| Formula | Space group | Case | Theory | Remark | Result | experimental value |
|---|---|---|---|---|---|---|
| HfSnPt₂S₈ | #10 | - | rev-vdW-DF2 | - | calculated E_g (direct) 0.987 eV | - |
| double perovskite Sr₂AlNbO₆ | - | +3.6% uniaxial strain parallel to [111] | LDA | - | calculated E_g (direct) 2.941 eV | - |
| Na2AlH5 | P4/mmm | - | DD-r²SCANH | - | calculated E_g (direct) 4.864 eV | - |
| MgMoN2 | P63/mmc | - | PBEsol | - | calculated E_g (direct) 1.641 eV | - |
| HgZn₄SSe₄ | #119 | - | PBEsol | - | calculated E_g (direct) 0.624 eV | - |
| CsSrCO₃F | #187 | (11-20) plane strained biaxially by -3% | r2SCAN | - | calculated E_g (direct) 4.983 eV | - |
| BaSrHgGe | F-43m | on the lattice of BaSrHgSn | HSE06 | - | calculated E_g (direct) 0.658 eV | - |
| Rb₂LaYO₄ | #10 | - | PBEsol | - | calculated E_g (direct) 3.070 eV | - |
| ZrSiS₄ | #141 | under 1 GPa | LDA | - | calculated E_g (direct) 1.641 eV | - |
| C₂H₉N₄O₄P | #9 | under 3 GPa | r²SCAN+D3(BJ) | - | calculated E_g (direct) 5.351 eV | - |
| Te2Se | R3m | -2.4% biaxial strain in the (0001) plane | HSE06+D3 | - | calculated E_g (direct) 1.135 eV | - |
| MgAg2C2O6 | P-3 | - | DSH | - | calculated E_g (direct) 6.278 eV | - |
| SnPb₂TeO₄Br₂ | #38 | (100) plane strained biaxially by -2.4% | r2SCAN | - | calculated E_g (direct) 1.986 eV | - |
| K2SnAs2 | Ibam | - | TASK | - | calculated E_g (direct) 2.031 eV | - |
| C4H10O | P1 | at 3 GPa | SCC-DFTB+LJ (tight binding) | - | calculated E_g (direct) 11.05 eV | - |
| SiS | Cmc21 | - | HSE06+D3(BJ) | doubtful: the cells may differ in a second way, such as a distortion that only some of them made, so their differences needn't come from the stated change | calculated E_g (direct) 0.815 eV | - |
| CsRbLi₂GeO₄ | #2 | - | HSE06 | - | calculated E_g (direct) 5.559 eV | - |
| C₁₆H₁₂N₈O₂ | #2 | - | HSE06+D3(BJ) | - | calculated E_g (direct) 3.031 eV | - |
| Ba2BiSbO6 | C2/m | - | HSE06@PBE | - | calculated E_g (direct) 3.794 eV | - |
| Al₄P₃As | #160 | lattice fixed to that of Ga₄P₃As | DD-RSH-CAM | - | calculated E_g (direct) 3.286 eV | - |
| Cd₃ZnSe₂Te₂ | #160 | - | LDA | - | calculated E_g (direct) 0.220 eV | - |
| palmierite-type Sr₃V₂O₈ | - | (10-10) plane strained biaxially by +1% | HSE06 | - | calculated E_g (direct) 5.534 eV; elastic strain energy 1.295 meV/atom; mean biaxial stress (tension positive) 1.597 GPa | unstrained Sr3V2O8 (R-3m): band gap = 3.45 eV (powder, 295 K, UV-visible diffuse reflectance) |
| KLiNb2O6 | R3 | - | HSE06 | - | calculated E_g (direct) 5.602 eV | - |
| CsBe₄As₃ | #123 | +3% uniaxial deformation along [001], cell otherwise fixed | PBEsol | - | calculated E_g (direct) 0.686 eV | - |